Computed values

| Crystal | Symmetry | System | Functional | Remark | Result | expt. |
|---|---|---|---|---|---|---|
| NaCl-type cesium fluoride | - | ε_[001] = -0.8%, uniaxial | r2SCAN | - | E(ε) − E(0) 0.380 meV per atom; axial stress under uniaxial loading (tensile positive) -0.400 GPa | - |
| germanium(IV) sulfide-II | - | with the lattice vectors of SiS2 | r2SCAN | - | mean nearest-neighbour (NN) spacing 2.212 Å; mean distance between the germanium site and the 4 closest atoms 2.212 Å | - |
| 3R-niobium disulphide | - | [11-20]–[0001] shear strain: +3% | r2SCAN+D3(BJ) | without LO-TO splitting | highest optical phonon frequency at Γ 392 1/cm | unstrained NbS2 (3-layer polytype, R3m): highest zone-centre phonon 450 cm⁻¹ (Raman spectroscopy) |
| L12 Ni3Fe | - | +2.4% (001) biaxial strain, out-of-plane dimension fixed | EAM (force field) | - | E(ε) − E(0) 12.54 meV per atom; mean in-plane stress σ∥ (positive = tensile) 7.009 GPa | - |
| 2H-vanadium diselenide | - | - | r2SCAN+D3(BJ) | - | atomic volume 20.4 Å³/atom | - |
| tetragonal FeAlGe | P4/nmm | [110]–[001] shear strain: +2.25% | MS-PBEl | - | mean density of states in a window of roughly ±0.2 eV centred on EF 0.532 states/eV per atom; E(ε) − E(0) 0.301 meV per atom; shear stress τ 0.684 GPa | - |
| monoclinic La3Y2Si2O12 | C2/m | - | SevenNet-0 (machine-learned potential) | - | atomic volume 13.7 Å³/atom | - |
| GeSi3O8 | C2/m | - | optB88-vdW | - | atomic volume 8.4 Å³/atom | - |
| orthorhombic TaPtAl2 | Cmmm | - | PET-OMat-S (machine-learned potential) | - | atomic volume 15.7 Å³/atom | - |
| tetragonal AgCuCdSnS4 | I-4 | - | r2SCAN | - | direction-averaged hole mass mh (harmonic mean) 0.257 mₑ; highest zone-center phonon frequency of the computed cell 321.6 1/cm | - |
| rhombohedral SnGe3 | R-3m | - | PBEsol | - | atomic volume 25.7 Å³/atom | - |
| SrCaMgPAs | Cmc21 | - | PBEsol | - | atomic volume 25.2 Å³/atom | - |